Q: What does PBEsol give for Ba2ZrSnO6 in Cmmm (on the lattice of Pb2ZrSnO6)?
A: The average nearest-neighbor distance ⟨d_NN⟩ is 2.227 angstrom and the average Ba-site bond length (4 nearest neighbors) is 2.910 angstrom.

Q: What does PBE0 give for w-boron nitride in P6₃mc?
A: The calculated lowest direct bandgap is 10.71 eV.
Experimentally, BN (hexagonal (h-BN), P63/mmc) has a smallest direct gap of 6.4 eV (film, 300 K, photocurrent spectroscopy).

Task: estimate the LDA result for tetrataenite (NiFe).
Answer: magnetization M 1.52 μ_B/atom
In experiments on Fe0.5Ni0.5 (alloy, Fm-3m), the saturation moment per atom is 1.69 μB (experimental value quoted from Swartzendruber et al.).

Q: What does LDA give for ZrSnS2Se2 in Pm?
A: The lowest Γ-point phonon frequency excluding acoustic modes (imaginary reported as negative) is 58.50 cm⁻¹.

Task: estimate the MACE-MPA-0 (machine-learned potential) result for Co4GeSi3 in R3 (+0.5% biaxial strain in the (0001) plane).
Answer: average volume per atom 11.2 Å3/atom

Task: estimate the PBE+U result for Li₂CuFeF₇ in Imma.
Answer: formation energy per atom -2.55 eV/atom

Q: What does PBEsol give for gold?
A: The compression modulus is 174 GPa.
Experiment gives it a bulk modulus of 173.2 GPa (300 K).

Task: estimate the MACE-MPA-0 (machine-learned potential) result for MoSnSi in P3212 (-2% biaxial strain in the (0001) plane).
Answer: lowest Γ-point phonon frequency excluding acoustic modes (imaginary reported as negative) 76.00 cm⁻¹